DFT results

LDA predicts that Ge2 Sn2 Y3 in Cmcm has a density of states within about 0.4 eV of the Fermi level of 0.388 states/eV per atom.
PBEsol predicts that the (010) surface of Mn2TiS4 in Cm (6.4 Å film) has a net magnetic moment of 0.83 μB/atom.
r²SCAN+SOC predicts that Al1 Ta5 W4(101) in P4/mmm (9.6 Å slab) has a density of states within about 0.2 eV of the Fermi level of 0.676 states/eV per atom.
r2SCAN gives Ge substituting for V in scheelite-type YVO4 in I41/a (12.5% Ge) a net spin moment of the cell of 1 μB and a largest spin moment on one atom of 0.137 μB.
SCAN+rVV10 predicts that the (10-10) surface of IrNi in R-3m (6.1 Å film) has a work function of 5.21 eV.
HSE06 gives the P_O defect (next to 1 Ga and 2 Sc) in Ga1 O3 Sc1 in C2/c (1/24 substitution) a lattice constant a of 9.758 Å, a lattice constant b of 9.219 Å, a lattice constant c of 5.438 Å, a mean distance from the doped site to its 3 nearest neighbours of 2.409 Å and a change in volume per atom of 2.572 %.
r2SCAN gives Cd substituting for Ga (4-fold site) in MgZnGa4O8 in C2/m (1 in 8) a lattice constant a of 10.31 Å, a lattice constant b of 5.939 Å, a lattice constant c of 5.883 Å, a mean distance from the doped site to its 4 nearest neighbours of 2.100 Å and a change in volume per atom of 3.490 %.
HSE06 gives the Cl_S defect in a sheet of ordered MoS₀.₅SeTe₀.₅ (1/6 substitution) (remark: doubtful: it includes the strain energy of another functional's geometry) a substitution energy of 1.57 eV.
BEEF-vdW gives ordered Hf₀.₅Zr₀.₅In₀.₅Al₀.₅ in P4mm a density of states within about 0.4 eV of the Fermi level of 0.682 states/eV per atom.
HSE06 gives a neutral La interstitial in LaY2Lu3O9 in Cm (30-atom cell) a theoretical widest gap near the Fermi level of 3.271 eV and a theoretical gap between filled and empty levels of 0.000 eV.
r2SCAN predicts that Ga1 Ir1 Mn3 Pt11 in P4mm has a lattice constant a of 3.892 Å and a lattice constant c of 15.67 Å.
HSE12 gives Ge6 Mo1 Ti2(001) in C222 (13.4 Å slab) (remark: doubtful: it includes the strain energy of another functional's geometry) a surface energy of 1.81 J/m2.
HSE06 predicts that ordered AlP₀.₇₅As₀.₂₅ in P3m1 has a formation energy of -0.70 eV/atom.
r²SCAN+rVV10 gives ScNbCo2Sb2 in Pmn21 a volume of 17.7 Å³/atom.
BEEF-vdW gives the As_P defect in P1 Te1 U1 in I4/mmm (1/10 substitution) (remark: doubtful: it includes the strain energy of another functional's geometry) a substitution energy of 0.21 eV.
vdW-DF-cx predicts that the Rh_Ru defect in B2 TiRu in Pm3̄m (1/16 substitution) (remark: doubtful: it includes the strain energy of another functional's geometry) has a substitution energy of -0.06 eV.
r²SCAN+SOC gives ordered Mg₀.₅Zn₀.₅Pd in I4/mmm a density of states within about 0.4 eV of the Fermi level of 0.255 states/eV per atom.
r2SCAN gives the Vac_Ge⁰ defect in Al4 Ge2 Mg2 Rh1 in C2/m (36-atom simulation cell, with respect to the elemental phases) a formation energy of 1.84 eV.
HSE06 predicts that the Vac_Ra⁰ defect in N2 Ra1 Th1 in P6₃/mmc (32-atom simulation cell, with respect to the elemental phases) (remark: doubtful: it includes the strain energy of another functional's geometry) has a formation energy of 3.77 eV.
PBEsol predicts that ordered CdS₀.₄Se₀.₆(100) in C2 (14.2 Å slab) has an ionization energy of 5.75 eV.
r2SCAN gives the Pd_Sn defect in A15 Nb₃Sn (1/8 substitution) a density of states within about 0.4 eV of the Fermi level of 1.058 states/eV per atom.
r2SCAN gives the In_Al defect (site 3 of 5) in Al12 Ga3 Zn1 in P4/mmm (1/24 substitution) a lattice constant a of 3.975 Å, a lattice constant c of 16.61 Å, a mean distance from the doped site to its 12 nearest neighbours of 2.917 Å and a change in volume per atom of 2.148 %.
PBEsol gives a (110)-cut slab of Ag3 Al7 (film thickness ~12 Å, {551}-oriented with respect to the parent cubic axes, Co in place of the outermost Al) a net magnetic moment of 0.09 μB/atom.
r²SCAN+SOC predicts that Au1 Mg1 Sr2(110) in P4/mmm (13.4 Å slab) has a work function of 2.60 eV.
r2SCAN gives the Hᵢ⁰ defect in Hf3 N7 Zr4 in C2/m (42-atom simulation cell, with respect to the elemental phases) a formation energy of 1.29 eV.
r2SCAN predicts that a neutral Ag vacancy (next to 2 Ag, 3 Hf and 6 Zn) in HfAgZn in P-62m (27-atom cell, from the pure elements) has a formation energy of 0.92 eV.
HISS gives the Pt_Al defect (site 3 of 3) in Al5 W1 in P6₃22 (1/30 substitution) a density of states within about 0.4 eV of the Fermi level of 0.142 states/eV per atom.
PET-OMAD-S (machine-learned potential) predicts that the Cu_Ag defect in Ag1 Rh1 Te4 in P2/m (1/4 substitution) has a substitution energy of -0.10 eV.
TM gives the Si_As defect (site 1 of 2) in ordered Ca₄As₂.₅P₀.₅ in I4̄ (1/10 substitution) (remark: doubtful: it includes the strain energy of another functional's geometry) a substitution energy of 2.07 eV.
r²SCAN+SOC gives B19 VPt(001) in Pmma (4.7 Å slab) a work function of 5.13 eV.
HISS gives wolframite-type NiMoO₄ (remark: not the ground state) a theoretical widest gap near the Fermi level of 3.518 eV, a theoretical gap between filled and empty levels of 3.518 eV and a largest spin moment on one atom of 1.761 μB. Measurements on NiMoO4 (P2/c) find a band gap of 1.7 eV (polycrystal, 295 K, optical reflectance edge). Measurements on NiMoO4 (C2/m) find an ordered moment of 1.62 μB (for Ni, 1.5 K, neutron powder diffraction).
HSE06 gives Ge substituting for P in LiZnPO4 in I-4 (1 in 5) a theoretical widest gap near the Fermi level of 4.960 eV, a theoretical gap between filled and empty levels of 0.374 eV, a net spin moment of the cell of 1 μB and a largest spin moment on one atom of 0.210 μB.